Calculated properties

zinc blende AlN with Zn on 16.7% of the cation sites and Si on 16.7% of the cation sites, stress-free, one quasi-random Al32Zn8Si8N48 cell by LDA (remark: not checked against measurements) -> lattice constant a 4.334 Å
wurtzite ZnO, (0001) film at -2% biaxial strain by r2SCAN (remark: not checked against measurements) -> lattice constant a 3.171 Å, lattice constant c 5.316 Å
ZrO$_{2}$:Lu (Pca2₁, 6.25% cation-site substitution, 1.56% of O sites vacant for charge balance), (001) epitaxial film, +2% biaxial strain, alloy modeled by one Zr$_{30}$Lu$_{2}$O$_{63}$ SQS by LDA (remark: not checked against measurements) -> lattice constant a 5.320 Å, lattice constant b 5.127 Å, lattice constant c 4.986 Å
wurtzite GaN co-doped with Zn (16.7% of cation sites) and Hf (16.7% of cation sites), (0001) epitaxial film, -2% biaxial strain, alloy modeled by one Ga$_{32}$Zn$_{8}$Hf$_{8}$N$_{48}$ SQS by r2SCAN+rVV10 (remark: not checked against measurements) -> lattice constant a 3.193 Å, lattice constant c 5.300 Å
zinc blende AlN with Nd on 25% of the cation sites, stress-free, one quasi-random Al36Nd12N48 cell by r2SCAN+rVV10 (remark: not checked against measurements) -> lattice constant a 4.627 Å
Ge-doped zinc-blende AlN (12.5% of cation sites) with 4.17% compensating cation vacancies, stress-free, Al$_{40}$Ge$_{6}$N$_{48}$ SQS supercell, one configuration by LDA (remark: not checked against measurements) -> lattice constant a 4.353 Å
layered hexagonal (held flat) AlN with Y on 50% of the cation sites, stress-free, one quasi-random Al24Y24N48 cell by r2SCAN+rVV10 (remark: not checked against measurements) -> lattice constant a 3.640 Å, lattice constant c 4.695 Å
wurtzite GaN co-doped with Be (16.7% of cation sites) and Si (16.7% of cation sites), stress-free, Ga$_{32}$Be$_{8}$Si$_{8}$N$_{48}$ SQS supercell, one configuration by HSE06 (remark: not checked against measurements) -> lattice constant a 3.090 Å, lattice constant c 5.012 Å
silicon-doped wurtzite AlN (6.25% of the cation sites) with 2.08% compensating cation vacancies, stress-free, Al$_{44}$Si$_{3}$N$_{48}$ SQS supercell, one configuration by r2SCAN (remark: not checked against measurements) -> lattice constant a 3.098 Å, lattice constant c 4.972 Å
zinc blende Al0.75Sc0.25N with Hf on 8.33% of the cation sites and C on 8.33% of the anion sites, stress-free, one quasi-random Al32Sc12Hf4C4N44 cell by PBEsol (remark: not checked against measurements) -> lattice constant a 4.554 Å
polar orthorhombic (Pca21) HfO2 with Ce on 6.25% of the cation sites, (001) film at +2% biaxial strain, one quasi-random Hf30Ce2O64 cell by PBEsol (remark: not checked against measurements) -> lattice constant a 5.352 Å, lattice constant b 5.146 Å, lattice constant c 5.009 Å
lithium and titanium co-doped zinc blende AlN, 4.17 at.% Li and 8.33 at.% Ti on the cation sublattice, stress-free, Al$_{42}$Ti$_{4}$Li$_{2}$N$_{48}$ SQS supercell, one configuration by r2SCAN+rVV10 (remark: not checked against measurements) -> lattice constant a 4.393 Å
rutile TiO2 with 1 Mg for Ti and 1 O vacancy in 8 formula units, lowest arrangement found, (110) film at -2% biaxial strain, space group Cm, the ideal rutile cell's axes a ≤ b by PBEsol (remark: not checked against measurements; for one orientation of the dopants) -> lattice constant a 4.600 Å, lattice constant b 4.600 Å, lattice constant c 2.914 Å, volume per formula unit 30.77 Å³, largest deviation of a cell angle from 90° 3.6 degrees
Pb$_{6}$Rh$_{3}$Ba (Cmcm), axis convention c < a < b by r2SCAN -> lattice constant a 8.294 Å, lattice constant b 27.285 Å, lattice constant c 4.560 Å
zinc blende GaN with Ca on 12.5% of the cation sites and Zr on 12.5% of the cation sites, stress-free, one quasi-random Ga36Ca6Zr6N48 cell by r2SCAN (remark: not checked against measurements) -> lattice constant a 4.653 Å
wurtzite AlN with Ca on 18.8% of the cation sites and compensating vacancies on 6.25% of the N sites, stress-free, one quasi-random Al39Ca9N45 cell by HSE06 (remark: not checked against measurements) -> lattice constant a 3.239 Å, lattice constant c 4.988 Å
boron-doped Ga$_{0.75}$Sc$_{0.25}$N, rocksalt phase, doping level 12.5% of cation sites, stress-free, Ga$_{30}$Sc$_{12}$B$_{6}$N$_{48}$ SQS supercell, one configuration by r2SCAN (remark: not checked against measurements) -> lattice constant a 4.330 Å
Al$_{2}$Pt (Fm-3m), CaF2-type by RPBE -> lattice constant a 5.977 Å [lab value: a = 5.927 Å (polycrystal, Guinier powder XRD)]
RP-type layered perovskite Ca$_{2}$HfO$_{4}$, -2% biaxially strained (001) film, orthorhombic Pbca, axes as in the undistorted Ruddlesden-Popper cell, a ≤ b by PBEsol (remark: not checked against measurements) -> lattice constant a 3.938 Å, lattice constant b 3.938 Å, lattice constant c 12.024 Å, volume per formula unit 93.24 Å³, mean bond angle at the anions that join octahedra 145.7 degrees
a (110) superlattice of rock-salt MgO and CaO, 2 and 2 cation planes in turn, stress-free, space group Pmmn, pseudocubic axes a ≤ b by r2SCAN+rVV10 (remark: not checked against measurements) -> lattice constant a 4.470 Å, lattice constant b 4.470 Å, lattice constant c 4.579 Å, volume per formula unit 22.88 Å³, largest deviation of a cell angle from 90° 0.9 degrees
NaTaO$_{3}$ with the perovskite structure, biaxially strained (001) film, ε = -2%, Pnma structure, pseudocubic axes a$_{pc}$ ≤ b$_{pc}$ by PBEsol (remark: not checked against measurements) -> lattice constant a 3.813 Å, lattice constant b 3.813 Å, lattice constant c 3.932 Å, volume per formula unit 57.16 Å³, mean bond angle at the anions that join octahedra 155.5 degrees
Ni$_{12}$CaB$_{6}$ (R-3m) by r2SCAN -> lattice constant a (hexagonal axes) 9.449 Å, lattice constant c (hexagonal axes) 7.325 Å
layered hexagonal (held flat) Ga0.75Sc0.25N with B on 16.7% of the cation sites, stress-free, one quasi-random Ga28Sc12B8N48 cell by r2SCAN (remark: not checked against measurements) -> lattice constant a 3.268 Å, lattice constant c 4.919 Å
vacancy-compensated Zr-doped rocksalt GaN (Zr on 12.5% and vacancies on 4.17% of all cation sites), stress-free, Ga$_{40}$Zr$_{6}$N$_{48}$ SQS supercell, one configuration by r2SCAN+rVV10 (remark: not checked against measurements) -> lattice constant a 4.281 Å
Cr-substituted AlN in the zinc blende structure, with a Cr cation site fraction of 41.7%, stress-free, Al$_{28}$Cr$_{20}$N$_{48}$ SQS supercell, one configuration by LDA (remark: not checked against measurements; an electronic state is unsure) -> lattice constant a 4.339 Å
rock salt ZnO with Cd on 50% of the cation sites, stress-free, one quasi-random Zn24Cd24O48 cell by r2SCAN (remark: not checked against measurements; an electronic state is unsure) -> lattice constant a 4.518 Å
Ta (Im-3m), at a constant hydrostatic tensile stress of 2 GPa by RPBE -> lattice constant a 3.350 Å [lab value: Ta (bcc, Im-3m) at ambient pressure: a = 3.3 Å (bulk)]
erbium-doped AlN, hexagonal BN-like polymorph with planarity enforced, 4.17% cation-site doping, stress-free, Al$_{46}$Er$_{2}$N$_{48}$ SQS supercell, one configuration by PBEsol (remark: not checked against measurements) -> lattice constant a 3.329 Å, lattice constant c 4.189 Å
ZrO$_{2}$:Ba (Pca2₁, 6.25% cation-site substitution, 3.12% of O sites vacant for charge balance), (001) epitaxial film, +2% biaxial strain, alloy modeled by one Zr$_{30}$Ba$_{2}$O$_{62}$ SQS by r2SCAN+rVV10 (remark: not checked against measurements) -> lattice constant a 5.422 Å, lattice constant b 5.157 Å, lattice constant c 5.088 Å
B3 (zinc blende) GaN containing 18.8 at.% substitutional Zn (cation-site basis) and 6.25% compensating V_N (N-site basis), stress-free, Ga$_{39}$Zn$_{9}$N$_{45}$ SQS supercell, one configuration by LDA (remark: not checked against measurements) -> lattice constant a 4.498 Å
CrB-type VB, axis convention c < a < b by RPBE -> lattice constant a 3.065 Å, lattice constant b 8.081 Å, lattice constant c 2.984 Å [lab value: a = 3.059, b = 8.046, c = 2.971 Å (polycrystal, X-ray diffraction, on the paper's own axes)]
HfO$_{2}$:Al (Pca2₁, 12.5% cation-site substitution, 3.12% of O sites vacant for charge balance), (001) epitaxial film, 0% biaxial strain, alloy modeled by one Hf$_{28}$Al$_{4}$O$_{62}$ SQS by LDA (remark: not checked against measurements; a more distorted form of the stress-free polar phase is lower) -> lattice constant a 5.182 Å, lattice constant b 4.937 Å, lattice constant c 4.979 Å